Crystal  Space group  Case  Theory  Remark  Result  observed
MgCsBr3  P6_3/mmc  -  r2SCAN meta-GGA  -  theoretical widest gap near the Fermi level 4.939 eV; theoretical gap between filled and empty levels 4.939 eV  -
tetragonal WO$_3$  P-42$_1$m  neutral Li in an interstitial position (Li$_{\mathrm{i}}$), 32-atom simulation cell  DFT-LDA  -  theoretical widest gap near the Fermi level 0.630 eV; theoretical gap between filled and empty levels 0.000 eV  undoped WO3 (P21/c): band gap 2.6 eV (bulk)
trigonal Zn$_3$Mg$_3$S$_4$Se$_2$  P3m1  substitutional Al impurity at the Zn site (Al$_{\mathrm{Zn}}$) (site 2 of 3), 1 in every 12 substituted  GGA-PBEsol  doubtful: the moment doesn't fit the electron count, so bands are partly filled on this k-mesh  theoretical widest gap near the Fermi level 1.690 eV; theoretical gap between filled and empty levels 0.000 eV  -
rhombohedral MnNa$_2$TeO$_6$  R3  substitutional F impurity at the O site (F$_{\mathrm{O}}$) (3-fold site), 1 in every 24 substituted  HSE06 hybrid DFT  -  theoretical widest gap near the Fermi level 2.967 eV; theoretical gap between filled and empty levels 2.967 eV; net spin moment of the cell 13 μB; largest spin moment on one atom 3.481 μB  -
triclinic SiO$_2$  P1  substitutional Nb impurity at the Si site (Nb$_{\mathrm{Si}}$) (site 2 of 4), Nb doping level: 25%  PBEsol+SOC  -  theoretical widest gap near the Fermi level 3.428 eV; theoretical gap between filled and empty levels 1.077 eV  undoped SiO2 (phase not stated): band gap 9.0 eV (indirect)
monoclinic SnSi$_3$C$_2$Ge$_2$  C2  substitutional Ga impurity at the Si site (Ga$_{\mathrm{Si}}$) (site 1 of 2), 1 in every 18 substituted  TM  -  theoretical widest gap near the Fermi level 0.292 eV; theoretical gap between filled and empty levels 0.000 eV  -
monoclinic SrP$_2$  P2$_1$/c  substitutional Pb impurity at the P site (Pb$_{\mathrm{P}}$) (site 1 of 3), 1 in every 24 substituted  r2SCAN meta-GGA  -  theoretical widest gap near the Fermi level 0.681 eV; theoretical gap between filled and empty levels 0.000 eV  undoped SrP2 (P21/c): band gap 1.3 eV (UV-vis spectroscopy)
trigonal PdLiKCl$_6$  P312  substitutional F impurity at the Cl site (F$_{\mathrm{Cl}}$), 1 in every 36 substituted  HSE06 hybrid DFT  -  theoretical widest gap near the Fermi level 2.735 eV; theoretical gap between filled and empty levels 2.735 eV  -